formula  symmetry  case  functional  remark  result  expt.
Sr<sub>3</sub>V<sub>2</sub>O<sub>8</sub>  R-3m, No. 166  -  DFT (r2SCAN)  -  density ρ 4.48 g/cc; energy relative to competing phases -101 meV/atom; atomisation energy per atom 6.01 eV per atom  -
Tl<sub>2</sub>B<sub>3</sub>N<sub>3</sub>S  P321, No. 150  -  r2SCAN+rVV10  -  theoretical bandgap energy 1.3 eV  -
NaLiTe  Pnma, No. 62  -  the study of doping limits (r2SCAN, against HSE06's band edges)  -  p-type pinning level E<sub>pin</sub> − E<sub>VBM</sub> -0.28 eV; n-type pinning energy below the CBM 0.12 eV  -
Ca<sub>4</sub>Y<sub>2</sub>Se<sub>7</sub>  P-1, No. 2  -  DFT (r2SCAN)  -  ΔH<sub>f</sub> -2.3 eV per atom  -
KNaMoO4  C2/m  -  DFT (r2SCAN)  -  volume 16 Å3/atom  -
LiSi<sub>11</sub>BO<sub>24</sub>  C2, No. 5  -  DFT (r2SCAN)  -  volume 12 Å3/atom  -
LiCl·H2O  P2/c  -  DFT (r2SCAN)  -  ΔH<sub>f</sub> -1.5 eV per atom  LiCl(H2O)1 (phase not stated): formation enthalpy = -170.31 kcal/mol (298 K)
In<sub>2</sub>AlTeI<sub>3</sub>  P2<sub>1</sub>, No. 4  -  r2SCAN+rVV10  -  magnetic moment per atom 0.0 μ_B/atom  -
Ge: germanium with 1 B and 1 N added, and 3 Ge removed, in charge state −1, structure 4b4f67  -  -  Ours   (PBEsol)  -  energy relative to the starting structure -0.14 eV  -
MgPd<sub>3</sub>B  Pm-3m, No. 221  -  DFT (r2SCAN)  -  volume 14 Å3/atom  -
HoZrN<sub>2</sub>  R-3m, No. 166  (10-14) facet  RPBE  -  C adsorption energy (RPBE) 3.04 eV  -
Ce<sub>3</sub>Ni<sub>2</sub>B<sub>2</sub>N<sub>3</sub>  I4/mmm, No. 139  -  r2SCAN+rVV10  -  volume 13 Å3/atom  volume = 13.01 Å³/atom (diffraction)
α-Sn  Fd-3m  (100) surface  DFT (PBE)  -  work function 4.2 eV  Sn (I41/amd): work function = 4.4 eV ((100) face)
RhCu<sub>2</sub>Be<sub>2</sub>  Cmmm, No. 65  -  DFT (r2SCAN)  -  ΔH<sub>f</sub> -0.3 eV per atom  -
Pa<sub>2</sub>SbTe  Fm-3m, No. 225  treated as non-magnetic  r2SCAN+rVV10  -  theoretical bandgap energy 0.0 eV  -
Al<sub>3</sub>InAs<sub>4</sub> on +1%-strained Ge<sub>7</sub>Sn (cation first)  -  -  DFT (PBEsol)  -  absolute value of the barrier strain 1.09 %  -
GaAs containing 1.1×10¹⁵ zinc atoms per cm³ and subjected to +0.27% strain  -  -  VASP (r2SCAN)  -  dopant ionisation energy 24.5 meV; RMS radius 4.01 nm; temperature of free-carrier freeze-out 54.3 K  -
GaN: the GaN(10−10) surface with 1 Ga and 4 H added, structure 226ca0  -  -  Ours   (PBEsol)  -  energy relative to the starting structure -0.85 eV  -
Hf<sub>2</sub>RePd  Fm-3m, No. 225  (1 1 1) facet  r2SCAN+rVV10  -  surface formation energy 2.5 J/m²  -
ScGaS<sub>2</sub>  R-3m, No. 166  -  HSE06+D3  -  theoretical bandgap energy 0.6 eV  -
WSe<sub>2</sub> grown at 1000 °C (anion share 0.1) with As at a doping level of 10^18 cm⁻³  -  -  VASP (PBEsol with hybrid band edges)  an upper limit  log₁₀ of the concentration of compensating charges in cm⁻³ 12  -
Si: the Si(001) surface with 1 C, 1 O and 2 H added, structure 91ff14  -  -  Ours   (PBEsol)  -  energy relative to the starting structure -0.08 eV  -
LiMg<sub>2</sub>AlSe<sub>4</sub>  Pc, No. 7  -  DFT (r2SCAN)  -  theoretical smallest direct gap 3.39 eV  -
NaAlF<sub>4</sub>  Cmcm, No. 63  -  DFT (r2SCAN)  -  volume 12 Å3/atom  volume = 11.84 Å³/atom (diffraction)
CaNi  Pm-3m, No. 221  -  DFT (r2SCAN)  -  magnetic moment per atom 0.1 μ_B/atom  -
Ag<sub>3</sub>Bi<sub>5</sub>I<sub>12</sub>  R3, No. 146  -  DFT (r2SCAN)  -  magnetic moment per atom 0.0 μ_B/atom  -
GaInSb<sub>2</sub> with −2% applied strain  -  -  DFT (PBEsol)  -  energy relative to the constituent binaries 15.6 meV/atom  -
Th<sub>16</sub>As<sub>2</sub>O<sub>29</sub>  I-42m, No. 121  -  DFT (r2SCAN)  -  ΔH<sub>f</sub> -3.8 eV per atom  -
Hf<sub>2</sub>Ga<sub>3</sub>  Fdd2, No. 43  (1 0 0) facet  DFT (r2SCAN)  -  surface formation energy 1.7 J/m²  -
cubic (3C) SiC with boron doping of 10^17.5 cm⁻³, grown at 2200 °C, an anion share of 0.9 and a hydrogen pressure of 10^−1 bar  -  -  VASP (PBEsol)  hydrogen from H2 or its compound with the anion, whichever gives it the lower chemical potential  log10 p (cm^-3) 17.32; log₁₀ of the concentration of compensating charges in cm⁻³ 16; μ − μ<sub>sat</sub> -1.27 eV  -
UCu<sub>4</sub>Si<sub>2</sub>  Cmmm, No. 65  -  DFT (r2SCAN)  -  maximum local moment m<sub>max</sub> 2.28 μB; magnetization 0.00 T; magnitude of the spin polarization at the Fermi level 0.0 %; lowest energy among non-FM spin configurations, referenced to FM -50 meV per magnetic atom  -
monoclinic ScOF  P2<sub>1</sub>/c, No. 14  -  HSE06+D3  -  theoretical bandgap energy 6.5 eV  -